First-principles data

| formula | symmetry | functional | result | measured |
|---|---|---|---|---|
| Pb2MoWO8 | I-4, No. 82 | PET-OMAD-S (machine-learned potential) | bulk modulus 70 GPa | - |
| fcc scandium dihydride | - | DFT (PBEsol) | lattice constant a 4.726 Å; density 2.957 g/cm³; mean distance to the nearest neighbour 2.046 Å | a = 4.783 Å (298 K, X-ray powder diffraction), density 2.851 g/cm³ (CaF2 type, 298 K) |
| Mg4Tl3Ag | Im-3m, No. 229 | DFT (PBEsol) | bulk modulus 46 GPa | - |
| HfMoN2 | P-6m2, No. 187 | WC | theoretical band gap 0.0 eV | - |